DFT results

orthorhombic RuSi₃Th₂ [Imm2]; r2SCAN; total magnetic moment per atom: 0.0 μB per atom
cubic Fe₄YZr [F-43m]; r2SCAN; total magnetic moment per atom: 1.2 μB per atom
orthorhombic CuK₂O₂ [Cmmm]; r²SCAN+rVV10; mean atomic volume: 15 Å³ per atom
TlTe [I4/mcm]; r²SCAN+rVV10; total magnetic moment per atom: 0.0 μB per atom
RbLaS2 [R-3m]; G0W0 with spin-orbit coupling; calculated bandgap energy: 4.1 eV [observed: RbLaS2 (R-3m): band gap 3.84 eV (doped, band edge in photoluminescence excitation)]
orthorhombic Al₁₅Ta₂Ti₃ [Fmmm]; PBE; shear modulus μ: 95 GPa; Young's modulus of elasticity: 225 GPa
Ba2CuO2Cl [R-3m]; r2SCAN; ε_elec from r2SCAN: 3.53
triclinic Cl₄CuMo [P-1]; r²SCAN+rVV10; calculated Eg^dir: 1.53 eV
Li3PS4 [I-42m]; r²SCAN+rVV10; calculated bandgap energy: 3.2 eV
cassiterite (tin(IV) oxide); PBE; total magnetic moment per atom: 0.0 μB per atom
tetragonal OsTa₂ [I4/mmm]; PBE; D_calc: 18.14 g cm⁻³; atomization energy per atom: 8.51 eV/atom; total density of states (TDOS) at EF: 0.70 per eV per atom
cubic AsRb₃Te₄ [I-43m]; r²SCAN+rVV10; first-step O₂ uptake by mass: 0.8 %
tetragonal BeCa₂PdPt₂ [P4₃2₁2]; r2SCAN; total magnetic moment per atom: 0.0 μB per atom
CaPb2OsO6 [P21/c]; r2SCAN; largest atomic magnetic moment: 0.96 μB; saturation magnetic polarisation Js: 0.17 T; magnitude of the spin polarisation P at the Fermi energy: 100 %; lowest energy among non-FM spin configurations, referenced to FM: 31 meV per magnetic atom
trigonal O₈S₂ScTl [P-3m1]; an optimally tuned hybrid (PBE-based, with a spin-orbit correction); calculated smallest vertical gap minus fundamental gap at the optimally tuned hybrid level: 0.20 eV
ScCoCuAl [F-43m]; r2SCAN; D_calc: 5.62 g cm⁻³; atomization energy per atom: 4.46 eV/atom; total density of states (TDOS) at EF: 0.441 per eV per atom
tetragonal BiO₈TaThTi [I-4]; r2SCAN; calculated bandgap energy: 3.8 eV
Cs2ZnPb [Cmcm]; r²SCAN+rVV10; formation energy: -0.2 eV/atom
rhombohedral Cs₃IPt [R3c]; r²SCAN+rVV10; formation energy: -0.7 eV/atom
triclinic Cl₇H₃NSb [P1]; r2SCAN; mean atomic volume: 22 Å³ per atom
tetragonal Br₄MnMo [P-42c]; r²SCAN+U+rVV10; calculated Eg^dir: 2.97 eV
rhombohedral ClLi₄N [R-3m]; HSE06; mean atomic volume: 12 Å³ per atom
orthorhombic S₄SiZn₂ [Pmn2₁]; r²SCAN+rVV10; energy above the lowest-energy combination of other phases: 9 meV/atom
Sr2PtH2 [I4/mmm]; HSE06; calculated bandgap energy: 0.5 eV
YCuO3 [R3m]; r2SCAN; D_calc: 5.43 g cm⁻³; energy above the lowest-energy combination of other phases: 127 meV/atom; atomization energy per atom: 5.49 eV/atom; total density of states (TDOS) at EF: 0.17 per eV per atom
Fe2B2O5 [P-1]; HSE06; calculated bandgap energy: 3.5 eV [observed: band gap 3.6 eV (absorption edge from diffuse reflectance)]
HoCrTeO6 [P-31c]; r²SCAN+U (remark: 4f moments left out); total magnetic moment per atom: 0.0 μB per atom
monoclinic Cl₆ScV [C2/c]; r²SCAN+U+rVV10; formation energy: -2.0 eV/atom
tetragonal terbium chromate(V) (TbCrO₄) [I4₁/amd]; r²SCAN+U; mean atomic volume: 13 Å³ per atom [observed: volume 13.44 Å³/atom (diffraction)]
L10 IrTi, (101) slab; PBE; surface energy per unit area: 1.7 J m-2
tetragonal LiMn₂NS [P4/mmm]; r2SCAN; largest atomic magnetic moment: 3.67 μB; saturation magnetic polarisation Js: 0.00 T; lowest energy among non-FM spin configurations, referenced to FM: -363.9 meV per magnetic atom
Hf2Ta5Co6 [R-3m]; r2SCAN; mean atomic volume: 14 Å³ per atom